First-principles data

r2SCAN+D3(BJ) gives a sheet of ordered W0.5Mo0.5Se2 (C2/m) (1 layer thick) an energy of cleavage of 0.45 J/m2.
LDA predicts that Ni2TlS2 (nickel thallium sulfide) (I4/mmm) has a ΔEf of -0.44 eV atom⁻¹.
When SiO2 (P3221) is measured, the volume is 12.54 Å³/atom (diffraction). non-SCC DFTB (tight binding) gives SiO2 (R32) an average volume per atom of 15.1 A^3/atom.
PBEsol predicts that a sheet of Sn3GeTeS3Se4 has an E_vac − E_CBM of 5.50 eV.
PBEsol predicts that the (110) facet of Ti2RuAl intermetallic (P4/mmm) (8.8-Å-thick slab) has an avg. NN distance rNN of 2.595 Å, a vertical distance between the film's topmost and bottommost nuclei of 6.914 Å and a minimum nearest-neighbour distance of 2.496 Å.
PBE predicts that Sn at the In position in In2MnFeO6 (indium manganese iron oxide) (P-6m2) (substitution level 1/6) (remark: not the ground state) has a M_tot per cell of 25.32 Bohr magnetons and a maximum local spin moment of 3.558 Bohr magnetons.
PBE gives the (11-20) facet of AgInTe2 (silver indium telluride) (R3m) (7.0-Å-thick slab) an E_vac − E_CBM of 4.49 eV.
SevenNet-l3i5+D3(BJ) (machine-learned potential) gives ordered Hf0.5Zr0.5O2 (P21/m) an average volume per atom of 11.3 A^3/atom.
PBEsol predicts that the (11-20) facet of w-InN (3.5-Å-thick slab) has a specific surface energy of 1.22 J/m2.
r2SCAN gives Lu4Se3S (Pm-3m) a ΔEf of -1.84 eV atom⁻¹.
PBEsol predicts that Ba3SrSn4O12 (barium strontium tin oxide) (Im-3m) (remark: doubtful) has a hole effective mass (harmonic mean over directions) of 0.966 m₀.
rev-vdW-DF2 gives a sheet of ordered FeSe0.5Te0.5 (P4mm) (number of layers: 4) (remark: doubtful) an electron work function of 4.42 eV.
PBE gives Al substituting for Mo (next to 6 Se) in Mo2Se3Te (P3m1) (1 in 8) (remark: doubtful) a M_tot per cell of 0.318 Bohr magnetons and a maximum local spin moment of 0.076 Bohr magnetons.
r2SCAN predicts that a sheet of BP (P63/mmc) (3 layers) has an E_vac − E_CBM of 5.00 eV.
LDA predicts that a neutral vacancy on the O sublattice (site 2 of 3) in alpha-BiB3O6 (supercell size: 30 atoms, reference: pure elements) (remark: doubtful: it includes the strain energy of another functional's geometry) has a formation enthalpy of 4.94 eV.
In the lab, CuGaSe2 (I-42d) shows a formation enthalpy of -316.6 kJ/mol, or -0.8203 eV/atom. SCAN predicts that chalcopyrite CuGaSe2 (remark: doubtful: it includes the strain energy of another functional's geometry) has a ΔEf of -0.52 eV atom⁻¹.